{"formula": "FrHgCu2S2", "sg": "C2/m", "xc": "BEEF-vdW", "volume [Å³/atom]": 32.0}
{"formula": "tetragonal Pt6TiY", "sg": "P4/mmm, #123", "xc": "PBEsol", "bulk modulus [GPa]": 226}
{"formula": "monoclinic Ga2In2S5Se", "sg": "C2, #5", "xc": "vdW-DF-cx", "volume [Å³/atom]": 21.2}
{"formula": "monoclinic UCs2O2Cl4", "sg": "C2/m, #12", "case": "biaxial ε∥ = +2.25%, (001) plane", "xc": "PBEsol", "lowest optical phonon at the zone centre (negative if imaginary) [cm⁻¹]": 32.70, "mean electronic relative permittivity": 2.931, "long-wavelength refractive index (mean over directions)": 1.712, "experimental value": "unstrained UCs2O2Cl4 (C2/m): refractive index = 1.608 (at 589 nm, least principal value)"}
{"formula": "SnGe3Pb6", "sg": "I-4m2", "case": "-1.5% biaxial strain in the (001) plane", "xc": "PBEsol", "volume [Å³/atom]": 34.3}
{"formula": "tetragonal Zn3CdTe4", "sg": "P-4m2, #115", "xc": "HSE12", "computed smallest direct gap [eV]": 2.455}
{"formula": "tetragonal SnLi10P2S12", "sg": "P4_2mc, #105", "xc": "HSE12s", "computed band gap [eV]": 3.17}
{"formula": "La2ScInO6", "sg": "P21/c", "case": "at 6 GPa", "xc": "HSE06", "lattice constant a [Å]": 8.071, "lattice constant b [Å]": 5.630, "lattice constant c [Å]": 5.797, "density [g/cm³]": 6.728, "mean distance to the nearest neighbour [Å]": 2.146, "shortest distance from La to its first shell of neighbours [Å]": 2.354}
{"formula": "MgHg2Be2Se5", "sg": "I-4m2", "xc": "HSE06", "energy of formation [eV/atom]": -0.70}
{"formula": "YNiSn2", "sg": "Cmcm", "xc": "r2SCAN", "density of states within about 0.2 eV of the Fermi level [states/eV per atom]": 0.387}
{"formula": "monoclinic Hg3MgTeSe3", "sg": "Cm, #8", "xc": "PBEsol", "lattice constant a [Å]": 16.18, "lattice constant b [Å]": 4.392, "lattice constant c [Å]": 7.573, "density [g/cm³]": 6.915, "mean distance to the nearest neighbour [Å]": 2.650, "β of the conventional cell [°]": 117.9}
{"formula": "orthorhombic Nb5TaP6", "sg": "Amm2, #38", "case": "biaxial ε∥ = -1%, (100) plane", "xc": "PET-MAD-S 1.6 (machine-learned potential)", "energy relative to the unstrained cell [meV/atom]": 2.661, "mean in-plane stress, positive in tension [GPa]": -2.765}
{"formula": "rhombohedral MgTe", "sg": "R-3m, #166", "xc": "PET-OMAD-S+D3(BJ) (machine-learned potential)", "elastic constant C44 [GPa]": 11.78, "Poisson's ratio (Hill average)": 0.309}
{"formula": "La2Ti2HfZrPt4", "sg": "C222", "xc": "PBEsol", "energy of formation [eV/atom]": -0.84}
{"formula": "In2ZnN", "sg": "Cmcm", "case": "+3% uniaxial strain along [100], other dimensions held", "xc": "MACE-MPA-0 (machine-learned potential)", "energy relative to the unstrained cell [meV/atom]": 4.286, "uniaxial stress, positive in tension [GPa]": 2.466}
{"formula": "monoclinic InAsO4", "sg": "P2_1/c, #14", "xc": "HSE06", "computed band gap [eV]": 2.43}
{"formula": "orthorhombic Hg2CdS2Se", "sg": "Cmc2_1, #36", "xc": "PET-MAD-S 1.6 (machine-learned potential)", "lowest optical phonon at the zone centre (negative if imaginary) [cm⁻¹]": 23.30}
{"formula": "Mg2PbSnS4", "sg": "P2/m", "xc": "TPSS", "remark": "doubtful", "mean electron mass [m_e]": 0.31}
{"formula": "monoclinic HgCd5S3Te3", "sg": "Cm, #8", "case": "biaxial ε∥ = +0.8%, (001) plane", "xc": "HSE06", "computed smallest direct gap [eV]": 1.129, "energy relative to the unstrained cell [meV/atom]": 1.064, "mean in-plane stress, positive in tension [GPa]": 0.519}
{"formula": "monoclinic C34H16", "sg": "P2_1/c, #14", "case": "biaxial ε∥ = -0.75%, (001) plane", "xc": "SCAN+rVV10", "mean electron mass [m_e]": 1.32}
{"formula": "Ag6SnSO8", "sg": "I41/amd", "xc": "MACE-MPA-0 (machine-learned potential)", "energy of formation [eV/atom]": -0.81}
{"formula": "CsRuO3", "sg": "R-3m", "xc": "SevenNet-l3i5 (machine-learned potential)", "energy of formation [eV/atom]": -1.10}
{"formula": "β-CuCNS", "sg": "R3m", "case": "-1.6% uniaxial strain along [11-20]", "xc": "WC", "hole mass (harmonic mean over directions) [m_e]": 0.763}
{"formula": "montroydite (HgO)", "sg": "Pnma, #62", "case": "biaxial ε∥ = -0.8%, (010) plane", "xc": "rev-vdW-DF2", "mean electron mass [m_e]": 0.96}
{"formula": "orthorhombic CTe2", "sg": "Pbcn, #60", "case": "biaxial ε∥ = +0.8%, (001) plane", "xc": "HSE06+D3", "computed band gap [eV]": 1.66}
{"formula": "orthorhombic Ge2Si7C", "sg": "Imm2, #44", "xc": "PBEsol", "elastic Debye temperature [K]": 543.1}
{"formula": "AlYO3 perovskite", "xc": "LAK", "hole mass (harmonic mean over directions) [m_e]": 1.081}
{"formula": "TiCrMo2C2N2", "sg": "P-3m1", "xc": "optPBE-vdW", "net moment [μB/atom]": 0.10}
{"formula": "orthorhombic CoTi", "sg": "Pnma, #62", "xc": "HSE06", "density of states within about 0.2 eV of the Fermi level [states/eV per atom]": 0.334}
{"formula": "Th3P4-type Sm3S4", "xc": "MACE-MPA-0 (machine-learned potential)", "volume [Å³/atom]": 21.8, "experimental value": "volume = 21.93 Å³/atom (diffraction)"}
{"formula": "UHg2", "sg": "P6/mmm", "case": "+3.6% biaxial strain in the (0001) plane, other dimensions held", "xc": "PBEsol+SOC", "net moment [μB/atom]": 1.03}
{"formula": "tetragonal Pd2Pt2Fe7Mn3", "sg": "P4mm, #99", "xc": "r2SCAN", "remark": "not the ground state", "density of states within about 0.4 eV of the Fermi level [states/eV per atom]": 0.515, "spin polarisation near the Fermi level [%]": -21.03, "largest spin moment on one atom [μB]": 3.397}